First-principles data

Formula	Space group	Case	Method	Remark	Result	experiment
CdGeSe2	P-6m2, No. 187	-	r2SCAN+rVV10	-	density of states within about 0.2 eV of the Fermi level 0.477 states/eV per atom	-
IrPtSi2	P2_1/m, No. 11	-	r²SCAN	-	density of states within about 0.2 eV of the Fermi level 0.125 states/eV per atom	-
ScZn2Te3H	P-6m2, No. 187	at the lattice parameters of ScZn2Te3F	optB88-vdW	-	density of states within about 0.2 eV of the Fermi level 0.163 states/eV per atom	-
Ga2AlNAs2	P3m1	-	PBEsol	-	density of states within about 0.2 eV of the Fermi level 0.107 states/eV per atom	-
Re2AgGa	P4/mmm, No. 123	-	PBEsol	-	density of states within about 0.2 eV of the Fermi level 0.831 states/eV per atom; mean Fermi velocity 4.456 10⁵ m/s	-
Sn2Ge5C	P3m1, No. 156	-	r²SCAN	-	density of states within about 0.2 eV of the Fermi level 0.076 states/eV per atom	-
TiPtAl2	Pmn21	-	MS2	-	density of states within about 0.2 eV of the Fermi level 0.648 states/eV per atom	-
NbWCN	Pmma, No. 51	under biaxial strain of -3% in the (001) plane	r²SCAN	-	density of states within about 0.2 eV of the Fermi level 0.192 states/eV per atom; mean in-plane stress, positive in tension -24.36 GPa	-
InGa2SbAs2	P3m1, No. 156	-	PBEsol	doubtful	density of states within about 0.2 eV of the Fermi level 0.031 states/eV per atom	-
Y3TiO6	P-62m, No. 189	-	PBEsol	-	density of states within about 0.2 eV of the Fermi level 0.477 states/eV per atom; spin polarisation near the Fermi level 69.58 %; largest spin moment on one atom 0.513 μB	-
MoReS3Te	P3m1, No. 156	-	PBE	-	density of states within about 0.2 eV of the Fermi level 0.455 states/eV per atom; spin polarisation near the Fermi level 9.44 %; largest spin moment on one atom 0.322 μB	-
LaBi2RuO6	R3, No. 146	-	PBEsol	-	density of states within about 0.2 eV of the Fermi level 0.491 states/eV per atom; spin polarisation near the Fermi level -97.44 %; largest spin moment on one atom 0.838 μB	-
BaAl4	I4/mmm, No. 139	-0.75% [001] uniaxial strain	PBEsol	-	density of states within about 0.2 eV of the Fermi level 0.282 states/eV per atom; energy relative to the unstrained cell 0.398 meV/atom; uniaxial stress, positive in tension -0.700 GPa	-
Hg2PH	R3m, No. 160	at the lattice parameters of Hg2PF	optB88-vdW	-	density of states within about 0.2 eV of the Fermi level 0.369 states/eV per atom; mean Fermi velocity 4.584 10⁵ m/s	-
PtNiAgCu5	Pmm2, No. 25	+1.5% [001] uniaxial strain	PBEsol	-	density of states within about 0.2 eV of the Fermi level 0.468 states/eV per atom; energy relative to the unstrained cell 0.671 meV/atom; uniaxial stress, positive in tension 1.220 GPa	-
ZrC (zirconium(IV) carbide)	P6_3/mmc, No. 194	-	LDA	-	density of states within about 0.2 eV of the Fermi level 0.106 states/eV per atom	-
Au4CuIn2Sn	Pmm2	at 4 GPa	PBE+D3(BJ)	-	density of states within about 0.2 eV of the Fermi level 0.346 states/eV per atom	-
MoTi2Al6	C222, No. 21	-	WC	-	density of states within about 0.2 eV of the Fermi level 0.933 states/eV per atom	-
ordered W0.5Mo0.5	Cmme, No. 67	-	r²SCAN	-	density of states within about 0.2 eV of the Fermi level 0.493 states/eV per atom; mean Fermi velocity 7.709 10⁵ m/s	-
face-centered cubic elemental rhodium	-	-	r2SCAN+rVV10	-	density of states within about 0.2 eV of the Fermi level 1.229 states/eV per atom; mean Fermi velocity 6.418 10⁵ m/s; shear modulus (Hill average) 167.2 GPa; Young's modulus (Hill average) 421.2 GPa; elastic constant C11 458.7 GPa; elastic constant C12 207.6 GPa	shear modulus 153 GPa, Young's modulus 379 GPa (293 K, low reliability), C11 413 GPa (single crystal), C12 193.5 GPa (single crystal, 300 K)
LuGa3	Pm-3m, No. 221	+1.5% [111] uniaxial strain	BLYP	-	density of states within about 0.2 eV of the Fermi level 0.376 states/eV per atom; mean Fermi velocity 7.864 10⁵ m/s; energy relative to the unstrained cell 1.353 meV/atom; uniaxial stress, positive in tension 1.161 GPa	-
CoCuSn2	P-3m1	-	PBEsol	-	density of states within about 0.2 eV of the Fermi level 0.633 states/eV per atom; mean Fermi velocity 5.471 10⁵ m/s	-
La2MnAlO6	P4/mmm, No. 123	pressure: 4 GPa	PBEsol	-	density of states within about 0.2 eV of the Fermi level 0.235 states/eV per atom; largest spin moment on one atom 2.962 μB	-
umangite (Cu3Se2)	-	+6.75% shear, axes [001] and [110]	LDA	-	density of states within about 0.2 eV of the Fermi level 0.750 states/eV per atom	-
ordered GaP0.5Sb0.5	R3m, No. 160	under biaxial strain of -2% in the (0001) plane	LDA	-	density of states within about 0.2 eV of the Fermi level 0.045 states/eV per atom; energy relative to the unstrained cell 9.273 meV/atom; mean in-plane stress, positive in tension -3.253 GPa	-
α-titanium	-	-	PBE+SOC	-	density of states within about 0.2 eV of the Fermi level 1.087 states/eV per atom; mean Fermi velocity 2.713 10⁵ m/s	-
BaTaO3	Pm-3m, No. 221	under biaxial strain of -3% in the (001) plane	PBEsol	-	density of states within about 0.2 eV of the Fermi level 0.217 states/eV per atom; energy relative to the unstrained cell 37.21 meV/atom; mean in-plane stress, positive in tension -15.36 GPa	-
RhIrO4	Cmmm, No. 65	under biaxial strain of +1% in the (100) plane	PW91	-	density of states within about 0.2 eV of the Fermi level 0.546 states/eV per atom; energy relative to the unstrained cell 3.922 meV/atom; mean in-plane stress, positive in tension 5.817 GPa	-
Fe7Co	Im-3m, No. 229	-	r²SCAN	-	density of states within about 0.2 eV of the Fermi level 0.562 states/eV per atom; spin polarisation near the Fermi level -51.89 %; largest spin moment on one atom 2.653 μB	-
SnGe	F-43m	at 4 GPa	LDA	-	density of states within about 0.2 eV of the Fermi level 0.031 states/eV per atom	-
CdAc4HgGe2	R-3m, No. 166	-	optB86b-vdW	-	density of states within about 0.2 eV of the Fermi level 1.000 states/eV per atom	-
CdAl	R-3m, No. 166	-	PW91	-	density of states within about 0.2 eV of the Fermi level 0.377 states/eV per atom; mean Fermi velocity 12.80 10⁵ m/s	-